Formula	Symmetry	Functional	Magnetization M [μB/atom]	measured
LuCoC	P4<sub>2</sub>/mmc	r2SCAN	0.0	-
Y<sub>8</sub>C<sub>3</sub>N	R-3m	r²SCAN+rVV10	0.1	-
Sr<sub>2</sub>CuGa	R3m	r²SCAN+rVV10	0.1	-
MnRuO<sub>4</sub>	I4<sub>1</sub>md	r2SCAN	0.0	-
alpha-iron(III) oxide	-	r²SCAN+U	0.0	saturation moment per atom 0.002 μB (α (hematite), in a saturating field, along perpendicular to [111], weak ferromagnetic moment of canted antiferromagnet)
Ca<sub>2</sub>VO<sub>3</sub>	P-3m1	r²SCAN+U	0.0	-
NiMnF<sub>6</sub>	R-3	r²SCAN+U	0.6	saturation moment per atom 0.569 μB (LiSbF6 type, 4.2 K, magnetization vs 1/H)
Ca2CoIr	R3m	r²SCAN+rVV10	0.0	-
GdTiO3	Pnma	r²SCAN+U	1.2	net moment 1.2 μB/atom (by magnetometry, on a single crystal)
Cr3AsN	I4/mcm	r2SCAN	0.2	-
MnVSbO<sub>6</sub>	Pbcn	r²SCAN+U	0.6	-